| Formula | Symmetry | Case | Method | Remark | Highest optical phonon frequency at Γ [cm-1] | measured |
|---|---|---|---|---|---|---|
| cubic CdSe | #216 | (001) plane strained biaxially by +2.4% | PBEsol | without LO-TO splitting | 166 | unstrained CdSe (zincblende, F-43m): zone-centre TO phonon = 169 cm⁻¹ (300 K) |
| Ca2PI | #166 | - | PBEsol | without LO-TO splitting | 255 | - |
| KF | #225 | - | PBEsol | without LO-TO splitting | 183 | highest zone-centre phonon = 185.8 cm⁻¹ |
| TiSiC2 | #160 | (0001) plane strained biaxially by +1% | PET-MAD-S 1.6+D3(BJ) (machine-learned potential) | without LO-TO splitting | 789 | - |
| CrB-type NiB | - | (001) plane strained biaxially by +1% | PBEsol | without LO-TO splitting | 795 | - |
| hexagonal WC | #187 | (10-10) plane strained biaxially by +1.5% | CHGNet 0.3.0 (machine-learned potential) | without LO-TO splitting | 401 | - |
| AlBN2 | R3m | -0.5% uniaxial strain along [0001] | PBEsol | without LO-TO splitting | 1031 | - |
| Mg2Si | #225 | - | PBE | without LO-TO splitting | 273 | highest zone-centre phonon = 267 cm⁻¹ (at 300 K) |
| zinc blende ZnSe | - | (001) plane strained biaxially by +2.4% | PBE | without LO-TO splitting | 206 | unstrained ZnSe (zinc blende, F-43m): highest zone-centre phonon = 205 cm⁻¹ (powder, 300 K, Raman scattering) |
| CaF2 | #225 | - | PBEsol | without LO-TO splitting | 320 | highest zone-centre phonon = 323 cm⁻¹ (fluorite, single crystal, 300 K, Raman spectroscopy) |
| BeZnS2 | #156 | uniaxial strain ∥ [0001]: +2% | PBEsol | without LO-TO splitting | 546 | - |
| MgZnSe2 | P3m1 | - | PET-MAD-S 1.6+D3(BJ) (machine-learned potential) | without LO-TO splitting | 302 | - |